{"formula": "Ge₇S₃Se₄", "sg": "R3m, #160", "xc": "PBEsol0", "remark": "doubtful", "calculated minimum direct energy gap [eV]": 0.988}
{"formula": "MgCdHg₂S₄", "sg": "I4̄2m, #121", "xc": "HSE06", "calculated minimum direct energy gap [eV]": 1.721}
{"formula": "Ta2O5", "sg": "Cmmm", "case": "at 3 GPa", "xc": "HLE17", "calculated minimum direct energy gap [eV]": 2.861, "experiment": "Ta2O5 (Amm2) at ambient pressure: band gap = 4.0 eV (powder, diffuse reflectance)"}
{"formula": "BeZnTe₂", "sg": "Pmn2₁, #31", "case": "[001] axis strained by +2.4%, remaining dimensions unchanged", "xc": "PBEsol", "calculated minimum direct energy gap [eV]": 1.893}